{"formula": "VNbO4", "sg": "Cmmm", "case": "+1% uniaxial strain along [010]", "xc": "PET-OMat-S (machine-learned potential)", "volume [Å³ per atom]": 11.7}
{"formula": "Ge", "case": "at a pressure of 8 GPa", "experiment": "Ge (Fd-3m) at ambient pressure: volume 22.63 Å³/atom (diffraction)", "xc": "PET-MAD-S 1.6 (machine-learned potential)", "volume [Å³ per atom]": 20.8}